Calculated properties

1. BaSc2ZrO6 [P2_1/c]: MACE-MPA-0 (machine-learned potential) lowest Γ-point phonon frequency excluding acoustic modes (imaginary reported as negative) -79.16 1/cm
2. LaOBiSe2 [P4/nmm]: PBE+D3(BJ) lowest Γ-point phonon frequency excluding acoustic modes (imaginary reported as negative) 21.72 1/cm
3. Cs2SiF6 [Fm-3m], +2% uniaxial strain along [111], other dimensions held: r2SCAN+D3(BJ) lowest Γ-point phonon frequency excluding acoustic modes (imaginary reported as negative) 64.52 1/cm, relative permittivity εr (electronic contribution, averaged over directions) 1.968, direction-averaged n(0) 1.403, optical birefringence (extraordinary minus ordinary) 0.000; vs experiment: unstrained Cs2SiF6 (Fm-3m): refractive index = 1.39 (at 589.3 nm)
4. PbLa2Cu2O6 [I4/mmm]: SevenNet-0 (machine-learned potential) lowest Γ-point phonon frequency excluding acoustic modes (imaginary reported as negative) -30.17 1/cm